Formula & Symmetry & System & Theory & Remark & Highest zone-center phonon [cm⁻¹] & experiment \\
\hline
BeAg2TiSe4 & I-42m & - & DFT (PBEsol) & without LO-TO splitting & 427 & - \\
Ga3AlN2As2 & No. 8 & - & DFT (r2SCAN) & without LO-TO splitting & 563 & - \\
LiLa2AuO2Te2 & P-4m2 & on the lattice of LiLa2AuO2Se2 & DFT (r2SCAN) & without LO-TO splitting & 438 & - \\
K3In2Br5 & I4/mmm & - & PET-OMat-S (machine-learned potential) & without LO-TO splitting & 127 & - \\
ScTiInAl & No. 139 & - & PET-OMat-S (machine-learned potential) & without LO-TO splitting & 290 & - \\
2H-WSe2 & - & [11-20], [1-100] shear strain component = +1.2% & rVV10 & without LO-TO splitting & 289 & unstrained WSe2 (P63/mmc): highest zone-centre phonon 310 cm⁻¹ (resonant Raman scattering) \\
PdAuIn2 & No. 164 & (0001) plane strained biaxially by +1.5% & DFT (PBEsol) & without LO-TO splitting & 203 & - \\
CaCuB & No. 187 & - & DFT (LDA) & without LO-TO splitting & 436 & - \\
ZnCd2Al3Bi3S3 & No. 8 & - & DFT (r2SCAN) & without LO-TO splitting & 404 & - \\
Na2AuCl & No. 225 & - & HSEsol & without LO-TO splitting & 146 & - \\
tetradymite-type Bi2Te2Se & R-3m & +3% uniaxial strain along [1-100] & r2SCAN+D3(BJ) & without LO-TO splitting & 151 & unstrained Bi2Te2Se (R-3m): highest zone-centre phonon 154.7 cm⁻¹ (4 K, Raman scattering) \\
Ca5B3O9F & Cm & - & DFT (PBEsol) & without LO-TO splitting & 1325 & - \\
RbGaGe & No. 194 & - & SevenNet-0+D3(BJ) (machine-learned potential) & without LO-TO splitting & 204 & - \\
ilmenite-type LiNbO3 & No. 148 & [1-100], [11-20] shear strain component = +1.5% & PET-OMat-S (machine-learned potential) & without LO-TO splitting & 752 & unstrained LiNbO3 (R-3): highest zone-centre phonon 738 cm⁻¹ (powder, Raman scattering) \\
SnGe5 & No. 44 & (010) plane strained biaxially by +1.5% & PET-MAD-S 1.6 (machine-learned potential) & without LO-TO splitting & 272 & - \\
NbAgCo4 & No. 216 & - & hybrid DFT (HSE06) & doubtful: the run may have ended in a false, metastable or unconverged electronic or spin state; without LO-TO splitting & 349 & - \\
Ta3W5 & No. 229 & - & DFT (PBEsol) & without LO-TO splitting & 214 & - \\
scheelite-type LuVO4 & No. 88 & (110) plane strained biaxially by +1% & DFT (r2SCAN) & without LO-TO splitting & 842 & unstrained LuVO4 (I41/a): highest zone-centre phonon 830 cm⁻¹ (Raman) \\
SnPbGe3Si3 & Pm & +2% biaxial strain in the (001) plane & DFT (PBEsol) & without LO-TO splitting & 369 & - \\
Mg3YPd4 & No. 123 & - & PET-OMAD-S (machine-learned potential) & without LO-TO splitting & 288 & - \\
B1 SrO & - & (110) plane strained biaxially by +1.2% & DFT (r2SCAN) & without LO-TO splitting & 215 & unstrained SrO (Fm-3m): highest zone-centre phonon 227 cm⁻¹ (infrared dielectric response) \\
ZrCu2 & No. 11 & fixed ZrGe2 cell & DFT (PBEsol) & without LO-TO splitting & 221 & - \\
hexagonal diamond Si & - & +1% strain applied along the [0001] axis & PET-MAD-S 1.6 (machine-learned potential) & without LO-TO splitting & 504 & unstrained Si (4-layer polytype, P63/mmc): highest zone-centre phonon 516 cm⁻¹ (powder, Raman at room temperature) \\
Ti2GaB6 & No. 166 & - & hybrid DFT (HSE06) & without LO-TO splitting & 967 & - \\
Cu2TlAlTe4 & No. 121 & - & PET-OMAD-S+D3(BJ) (machine-learned potential) & without LO-TO splitting & 338 & - \\
RbLi5H4At2 & No. 21 & - & DFT (r2SCAN) & without LO-TO splitting & 894 & - \\
cubic BAs & - & - & HISS & without LO-TO splitting & 742 & highest zone-centre phonon 698 cm⁻¹ (zinc blende, single crystal, 294 K, Raman spectroscopy) \\
Co2NiAl3 & No. 12 & (001) plane strained biaxially by -1.5% & hybrid DFT (HSE06) & without LO-TO splitting & 426 & - \\
Nb4AlSiN2 & No. 187 & - & PET-MAD-S 1.6 (machine-learned potential) & without LO-TO splitting & 526 & - \\
Rh2PtCuAl4 & C222 & - & DFT (PBEsol) & without LO-TO splitting & 465 & - \\
In2GaAl2N5 & No. 160 & - & PET-MAD-S 1.6 (machine-learned potential) & without LO-TO splitting & 800 & - \\
Heusler MnCo2Si & No. 225 & (001) plane strained biaxially by -0.5% & DFT (r2SCAN) & without LO-TO splitting & 331 & - \\